Task: estimate the OFR2 result for baddeleyite-type NbNO (P21/c) (+0.5% biaxial strain in the (010) plane).
Answer: energy relative to the unstrained cell 0.630 meV/atom and mean in-plane stress, positive in tension 2.205 GPa

Task: estimate the r²SCAN result for Ta2Co (I4/mcm).
Answer: density of states within about 0.2 eV of the Fermi level 0.833 states/eV per atom

Task: estimate the r²SCAN result for PbHg2MgTe4 (I-4).
Answer: volume 38 Å³ per atom

Q: What does r²SCAN give for Mg5TiAl2 (C222)?
A: The volume is 20 Å³ per atom.

Task: estimate the r²SCAN result for ordered Ga0.2Al0.8N (Immm).
Answer: volume 8 Å³ per atom

Q: What does PBEsol give for V6IrCo (Pm-3)?
A: The density of states within about 0.2 eV of the Fermi level is 0.785 states/eV per atom.

Task: estimate the PBEsol result for Ba6S5Te (C2/m).
Answer: lowest optical phonon at the zone centre (negative if imaginary) 61.90 cm⁻¹

Q: What does HSE06 give for CuPN2 (I-42d) ((110) biaxial strain, ε = -1.6%)?
A: The calculated band gap is 3.2 eV.

Q: What does HSE06 give for La2NCl (R-3m)?
A: The formation energy is -1.7 eV per atom.

Task: estimate the r²SCAN result for YHfB4 (P6/mmm).
Answer: density 7.877 g/cm³, mean distance to the nearest neighbour 2.103 Å, lattice constant a 3.199 Å, lattice constant c 7.387 Å and mean distance from the Hf site to its 12 nearest neighbours 2.518 Å

Q: What does PBEsol give for L21 TiCu2Al (-3% [110] uniaxial strain)?
A: The density of states within about 0.2 eV of the Fermi level is 0.414 states/eV per atom, the mean Fermi velocity is 4.927 10⁵ m/s, the energy relative to the unstrained cell is 5.505 meV/atom and the uniaxial stress, positive in tension is -4.814 GPa.

Q: What does PET-MAD-S 1.6+D3(BJ) (machine-learned potential) give for MgAs4 (P21/c)?
A: The shear modulus (Hill average) is 30.60 GPa, the Young's modulus (Hill average) is 74.68 GPa, the highest zone-centre vibration of the computed cell is 285.8 cm⁻¹, the Poisson's ratio (Hill average) is 0.220, the longitudinal speed of sound in a polycrystal is 4.230 km/s and the transverse speed of sound in a polycrystal is 2.534 km/s.

Q: What does PBEsol give for Pt4AgTiCu4 (Pmmm) ((100) biaxial strain, ε = -4.5%)?
A: The lowest optical phonon at the zone centre (negative if imaginary) is 48.20 cm⁻¹.

Q: What does HSE06 give for TaW (P4/nmm)?
A: The density of states within about 0.2 eV of the Fermi level is 0.503 states/eV per atom and the mean Fermi velocity is 8.455 10⁵ m/s.

Q: What does PET-OMAD-S (machine-learned potential) give for RbNaCdSnS4 (I-4)?
A: The shear modulus (Hill average) is 11.12 GPa, the Young's modulus (Hill average) is 29.37 GPa, the elastic constant C11 is 61.23 GPa, the elastic constant C12 is 28.08 GPa, the elastic constant C13 is 17.64 GPa and the elastic constant C33 is 25.68 GPa.

Task: estimate the r2SCAN+SOC result for fcc platinum ((111) biaxial strain, ε = +2.25%).
Answer: density of states within about 0.2 eV of the Fermi level 1.511 states/eV per atom, mean Fermi velocity 4.198 10⁵ m/s, Drude plasma energy (mean over directions) 7.511 eV, Drude plasma energy (in the basal plane) 7.187 eV, Drude plasma energy (along c) 8.121 eV and resistivity times mean free path, ρλ (mean over directions) 4.498 10⁻¹⁶ Ω m²
In experiments on unstrained Pt (Fm-3m), the plasma energy is 5.15 eV (Drude fit by eye to infrared optical constants). In experiments on unstrained Pt (fcc, Fm-3m), the plasma energy is 5.15 eV (optical).

Task: estimate the PBEsol result for TaMoCN (Imm2).
Answer: formation energy -0.7 eV per atom

Task: estimate the LDA result for MoRh6Sn (P4/mmm) (on the lattice of MoRh6Ga).
Answer: density of states within about 0.2 eV of the Fermi level 0.633 states/eV per atom

Q: What does LDA give for TiCrRu5Ir (Amm2) (remark: doubtful: it includes the strain energy of another functional's geometry)?
A: The formation energy is -0.1 eV per atom.

Task: estimate the r2SCAN0 result for LiBaScP2 (I-4m2).
Answer: calculated smallest direct gap 2.548 eV

Q: What does r²SCAN give for Ba3Sn2O7 (Cmmm)?
A: The calculated smallest direct gap is 2.643 eV.

Task: estimate the r²SCAN result for ZrHf2SSe5 (P3m1) (remark: doubtful: it includes the strain energy of another functional's geometry).
Answer: formation energy -1.6 eV per atom

Q: What does HSE06 give for Hf2Cu2Si2AsP (P4mm)?
A: The lowest optical phonon at the zone centre (negative if imaginary) is 87.89 cm⁻¹.

Task: estimate the r2SCAN+D3(BJ)-ATM result for calcium orthostannate (Pbam).
Answer: volume 13 Å³ per atom
In experiments on it, the volume is 13.02 Å³/atom (diffraction).

Q: What does r²SCAN give for Nb2PtPd (I4/mmm)?
A: The resistivity from phonons at 300 K (in the basal plane) is 12.76 μΩ cm, the resistivity from phonons at 300 K (along c) is 11.40 μΩ cm, the electron-phonon coupling constant λ is 0.447 and the electrons' mean free path at 300 K is 7.195 nm.

Task: estimate the PBEsol result for W3Ir (Pm-3n).
Answer: density of states within about 0.2 eV of the Fermi level 0.944 states/eV per atom, shear modulus (Hill average) 143.1 GPa, Young's modulus (Hill average) 376.0 GPa, elastic constant C11 643.6 GPa, elastic constant C12 183.9 GPa and elastic constant C44 103.1 GPa

Q: What does HSE06 give for Nb2AlC (R-3m)?
A: The density of states within about 0.2 eV of the Fermi level is 0.441 states/eV per atom and the mean Fermi velocity is 5.026 10⁵ m/s.

Q: What does PBEsol give for Hg3STe2 (C2)?
A: The lowest optical phonon at the zone centre (negative if imaginary) is 24.49 cm⁻¹.

Task: estimate the rVV10 result for BeMgSn2As4 (I-42m).
Answer: volume 26 Å³ per atom

Q: What does PET-OMat-S (machine-learned potential) give for Ca4Zn2Ni3Ru (Cm)?
A: The volume is 20 Å³ per atom.

Q: What does PET-OMat-S (machine-learned potential) give for Na3Sr3Zn3BiAs2 (Imm2)?
A: The transverse speed of sound in a polycrystal is 1.867 km/s and the elastic Debye temperature is 205.7 K.

Q: What does HSE06 give for L12 Mn3Ge (Pm-3m)?
A: The net magnetic moment is 3.2 μB per atom.
In the lab, Mn3Ge (D0_22, I4/mmm) shows a saturation moment per atom of 0.23 μB (298 K, composition Mn3.4Ge).